DFT results

With DFT (PBEsol), we obtain for orthorhombic TiW [Cmmm] an E_form of -0.03 eV atom⁻¹.

With DFT (PBE), we obtain for Ge5C3 [P-43m] an E_form of 0.60 eV atom⁻¹.

Calculations on orthorhombic FeCoSeTe [Pmm2] with DFT (LDA) (remark: doubtful: it includes the strain energy of another functional's geometry) yield an E_form of -0.10 eV atom⁻¹.

With DFT (PBE), we obtain for rhombohedral LaScY2O6 [R3] an E_form of -3.49 eV atom⁻¹.

With DFT (PBE), we obtain for tetragonal Ti2Ag [I4/mmm] (remark: doubtful: it includes the strain energy of another functional's geometry) an E_form of -0.02 eV atom⁻¹. Measurements on it find a formation enthalpy of -6.901 kJ/mol (powder, direct synthesis calorimetry).

With PET-OMAD-S (machine-learned potential), we obtain for monoclinic InGa2AlAs4 [Cm] an E_form of -0.29 eV atom⁻¹.

With DFT (LDA), we obtain for an atomically thin sheet of orthorhombic PbSnO2 [Pmm2] (1L) (remark: doubtful: it includes the strain energy of another functional's geometry) an E_form of -1.29 eV atom⁻¹.

Calculations on monoclinic Hf3Ti3Mo2N4 [C2] with DFT (r2SCAN) yield an E_form of -1.16 eV atom⁻¹.